{"compound": "Li4GeO4", "space_group": "P-1", "system": "+2% biaxial strain in the (001) plane", "method": "PBE0@PBE", "computed smallest direct gap [eV]": 6.655}
{"compound": "LaO3Sc", "space_group": "R-3c", "system": "same cell size and shape as LaLuO3", "experimental value": "unstrained LaO3Sc (Pnma): band gap 6.0 eV (onset of optical conductivity)", "method": "HSE06", "computed smallest direct gap [eV]": 5.468}
{"compound": "Ag5Cl4F", "space_group": "I4/mmm", "method": "PBEsol", "computed smallest direct gap [eV]": 1.114}
{"compound": "As4Mg2SiSn", "space_group": "I-4", "method": "PBEsol", "computed smallest direct gap [eV]": 1.034}
{"compound": "CrO6Y3", "space_group": "Cmc21", "method": "PBE+U", "lattice constant a [Å]": 8.936, "lattice constant b [Å]": 10.90, "lattice constant c [Å]": 5.480}
{"compound": "Ga7As6Sb", "space_group": "I-4m2", "system": "-1.6% biaxial strain in the (001) plane", "method": "PBEsol", "remark": "doubtful: the gap is so narrow that the bands may be inverted", "electron effective mass [electron masses]": 0.02}
{"compound": "Cr3Te", "space_group": "Fm-3m", "method": "PET-OMat-S (machine-learned potential)", "longitudinal speed of sound in a polycrystal [km/s]": 4.952, "transverse speed of sound in a polycrystal [km/s]": 2.477, "elastic Debye temperature [K]": 342.4}
{"compound": "AgAlCuPt", "space_group": "Pmmm", "system": "-1.6% uniaxial strain parallel to [010]", "method": "LAK", "density of states within about 0.2 eV of the Fermi level [states/eV per atom]": 0.341, "mean Fermi velocity [10⁵ m/s]": 7.850}
{"compound": "Cd2PbSnTe8Zn4", "space_group": "Pm", "system": "+2.4% (010) biaxial strain", "method": "revPBE", "computed band gap [eV]": 0.94}
{"compound": "Se2Sn3Te", "space_group": "P-3m1", "system": "+0.75% (0001) biaxial strain", "method": "PBE", "lowest optical phonon at the zone centre (negative if imaginary) [cm⁻¹]": -48.69}
{"compound": "CaPb2", "space_group": "P63/mmc", "system": "-1% (0001) biaxial strain", "method": "r2SCAN+SOC", "density of states within about 0.2 eV of the Fermi level [states/eV per atom]": 0.372, "energy relative to the unstrained cell [meV/atom]": 1.984, "mean in-plane stress, positive in tension [GPa]": -1.012}
{"compound": "Cu2GaInO4", "space_group": "C2/m", "system": "at a pressure of 2.5 GPa", "method": "r2SCAN", "longest distance from In to its first shell of neighbours [Å]": 2.166, "change in volume [%]": -1.631}
{"compound": "NbS2Se2W", "system": "atomically thin sheet, in-plane strain: +1.5%, biaxial", "method": "CHGNet 0.3.0 (machine-learned potential)", "energy relative to the unstrained cell [meV/atom]": 3.454, "mean in-plane stress, positive in tension [N/m]": 1.133}
{"compound": "AuZr2", "space_group": "I4/mmm", "system": "same cell size and shape as CuZr2", "method": "rev-vdW-DF2", "computed band gap [eV]": 0.00}
{"compound": "HfZrO4", "space_group": "P-4m2", "method": "BLYP", "volume [Å³ per atom]": 11.9}
{"compound": "S2W", "system": "atomically thin sheet, in-plane strain: +2%, biaxial", "method": "PBE", "computed smallest direct gap [eV]": 1.567}
{"compound": "NRuTa", "space_group": "P4/nmm", "method": "LDA", "density of states within about 0.2 eV of the Fermi level [states/eV per atom]": 0.723}
{"compound": "AlInO6Sc2", "space_group": "P-6m2", "system": "same cell size and shape as Sc2YAlO6", "method": "r2SCAN", "electron effective mass [electron masses]": 0.56}
{"compound": "BGaInN3", "space_group": "I4mm", "method": "PBE", "formation energy [eV per atom]": 0.54}
{"compound": "AgMo7", "space_group": "C2/m", "method": "WC", "density of states within about 0.2 eV of the Fermi level [states/eV per atom]": 0.681}
{"compound": "Cd2EuSb2", "space_group": "P-3m1", "system": "at a pressure of 6 GPa", "method": "PBE", "volume [Å³ per atom]": 26.9}
{"compound": "GaTe", "system": "atomically thin sheet, uniaxial ε = -0.75% along the shortest lattice translation", "method": "PBEsol", "ionization energy [eV]": 5.37}
{"compound": "KInTe2", "space_group": "I4/mcm", "system": "on the lattice of TlInTe2", "method": "r2SCAN", "mean distance to the nearest neighbour [Å]": 3.029, "mean distance from the K site to its 10 nearest neighbours [Å]": 3.667}
{"compound": "ordered Si0.5Sn0.5", "space_group": "Cm", "method": "LDA", "formation energy [eV per atom]": 0.13}
{"compound": "GeO8Si2Sn", "space_group": "P3", "method": "SevenNet-0 (machine-learned potential)", "formation energy [eV per atom]": -2.15}
{"compound": "TaVN2", "space_group": "P-6", "system": "-0.75% uniaxial strain along [1-100]", "method": "PBEsol", "energy relative to the unstrained cell [meV/atom]": 0.822, "uniaxial stress, positive in tension [GPa]": -3.180}
{"compound": "ordered Sc0.25Al0.75N", "space_group": "Pm-3m", "method": "HSEsol", "computed smallest direct gap [eV]": 3.334}
{"compound": "AlTh", "space_group": "Cmcm", "system": "+3.6% uniaxial strain parallel to [100]", "method": "PBEsol", "volume [Å³ per atom]": 26.2}
{"compound": "ordered Ge0.75Si0.25", "space_group": "Pmn21", "system": "-0.75% uniaxial strain parallel to [001]", "method": "HSE06", "computed smallest direct gap [eV]": 0.772}
{"compound": "As2Co3Dy", "space_group": "C2/m", "method": "PBE", "formation energy [eV per atom]": -0.62}
{"compound": "wurtzite CSi", "system": "from an initial WZ structure", "experimental value": "CSi (cubic, beta, F-43m): formation enthalpy -65.3 kJ/mol, or -0.338 eV/atom (298.15 K)", "method": "PBE", "formation energy [eV per atom]": -0.27}
{"compound": "Al6Co2Ni", "space_group": "P-3m1", "method": "PBEsol", "density of states within about 0.2 eV of the Fermi level [states/eV per atom]": 0.601}